Calculated properties

## BiAlO2Te (I4mm)
LDA results
volume: 17.2 Å³/atom

## NbZn2 (#227)
r²SCAN+SOC results
lowest optical phonon at the zone centre (negative if imaginary): 106.7 cm⁻¹

## ordered Mg0.4Cd0.2Zn0.4O (#160), R3m-ordered, unlike-pair fraction 30%
PBE results
hole mass (harmonic mean over directions): 0.808 m_e
energy relative to the R3m order with 40% unlike pairs: -1.219 meV/atom

## Ag2ClF (#123)
PET-MAD-S 1.6 (machine-learned potential) results
remark: without LO-TO splitting
top optical phonon: 255 cm-1

## ordered In0.5Ga0.5Sb (#156)
r²SCAN+D4 results
volume: 31.7 Å³/atom

## FePd (#166)
PBE results
density of states within about 0.2 eV of the Fermi level: 0.831 states/eV per atom
mean Fermi velocity: 3.953 10⁵ m/s
spin polarisation near the Fermi level: -67.70 %
largest spin moment on one atom: 2.867 μB
experiment: FePd (CuAu type, P4/mmm): ordered moment 2.9 μB (for Fe, ordered state)

## Fe2PtNi (I4/mmm)
r2SCAN results
density of states within about 0.2 eV of the Fermi level: 0.559 states/eV per atom
mean Fermi velocity: 5.158 10⁵ m/s
spin polarisation near the Fermi level: -52.54 %
largest spin moment on one atom: 3.012 μB

## Sn6C5Ge (P3m1)
PET-OMat-S (machine-learned potential) results
volume: 18.2 Å³/atom

## ordered MoSe1.5Te0.5 (#156), (0001) biaxial strain, ε = +1.2%
LDA results
remark: doubtful: the gap is so narrow that the bands may be inverted
hole mass (harmonic mean over directions): 1.004 m_e

## LuIn3 (#221)
PBE+D3 results
volume: 23.9 Å³/atom
experiment: volume 23.59 Å³/atom (diffraction)

## SnS2 (P42/mnm)
PBEsol results
lattice constant a: 6.071 Å
lattice constant c: 3.785 Å
density: 4.352 g/cm³
mean distance to the nearest neighbour: 2.517 Å
experiment: SnS2 (α): density 4.5 g/cm³

## ordered W0.75Mo0.25O3 (#25)
r2SCAN results
volume: 14.0 Å³/atom